{"formula": "MnCoC2O6", "sg": "R-3", "xc": "DFT-PBEsol", "remark": "without LO-TO splitting", "highest-frequency Γ mode without LO–TO splitting [cm⁻¹]": 1370}
{"formula": "Cd2Si2P3I3", "sg": "Cm", "case": "at 1 GPa", "xc": "DFT (LDA)", "density of states within about 0.2 eV of the Fermi energy [states/eV per atom]": 0.250}
{"formula": "Al2SeS", "sg": "P-6m2", "xc": "PBE+D3(BJ)", "softest optical mode frequency at q = 0 (negative if unstable) [cm⁻¹]": 25.54}
{"formula": "LaNi2Si3", "sg": "P6/mmm", "xc": "DFT-PBEsol", "a-axis lattice constant [Å]": 5.191, "lattice parameter c [Å]": 3.815, "ρ [g/cc]": 6.352, "average distance from each atom to its closest neighbor [Å]": 2.521, "shortest La–X distance (X in the first shell) [Å]": 2.997, "longest La–neighbour distance in the first coordination sphere [Å]": 3.221}
{"formula": "Pb2TiNbO6", "sg": "P4/mmm", "xc": "DFT (LDA)", "remark": "doubtful: it includes the strain energy of another functional's geometry", "formation enthalpy [eV/atom]": -2.5}
{"formula": "TaWSe4", "sg": "P-6m2", "xc": "rev-vdW-DF2", "volume [Å^3/atom]": 21}
{"formula": "CuAu-ordered GaSb0.5As0.5", "case": "ε_biax = +1.6% in the (110) plane, all other strains zero", "xc": "DFT (LDA)", "remark": "without LO-TO splitting", "highest-frequency Γ mode without LO–TO splitting [cm⁻¹]": 240}
{"formula": "Sn2GeSe6", "sg": "P-31m", "case": "biaxial ε∥ = +1.2%, (0001) plane", "xc": "rev-vdW-DF2", "softest optical mode frequency at q = 0 (negative if unstable) [cm⁻¹]": 47.94}
{"formula": "YTaO4", "sg": "P-4m2", "xc": "DFT-r2SCAN", "remark": "doubtful: it includes the strain energy of another functional's geometry", "formation enthalpy [eV/atom]": -3.4, "measured": "YTaO4 (M' monoclinic, P2/c): formation enthalpy -2067 kJ/mol (powder, 298 K, oxide melt solution calorimetry with literature oxide enthalpies)"}
{"formula": "Al4TeSe2S", "sg": "Cm", "xc": "PET-OMat-S (machine-learned potential)", "softest optical mode frequency at q = 0 (negative if unstable) [cm⁻¹]": -117.5}
{"formula": "Er4FeGe", "sg": "P4/mcc", "xc": "DFT-PBE", "formation enthalpy [eV/atom]": -0.3}
{"formula": "WMo3Se2Te6", "sg": "Pm", "case": "biaxial ε∥ = -1%, (001) plane", "xc": "rev-vdW-DF2", "volume [Å^3/atom]": 24}
{"formula": "NaPt2", "sg": "Fd-3m", "case": "lattice parameters set to CaPt2 values", "xc": "DFT-PBE", "average distance from each atom to its closest neighbor [Å]": 2.883, "mean bond length between the Na site and its 16 nearest neighbours [Å]": 3.232}
{"formula": "BaPbTi2O6", "sg": "P4/mmm", "case": "at p = 15 GPa", "xc": "DFT-PBEsol", "relative volume variation [%]": -6.720}
{"formula": "SrCaTi2O6", "sg": "Cmmm", "case": "lattice parameters set to SrCaZr2O6 values", "xc": "r²SCAN+D3(BJ)-ATM", "harmonic mean of the directional hole effective masses [m0]": 1.290}
{"formula": "GeS", "sg": "Cmcm", "xc": "HSE06@PBE", "computed direct band gap [eV]": 1.433, "measured": "GeS (Pnma): smallest direct gap 1.59 eV (single crystal, 295 K, photoreflectance)"}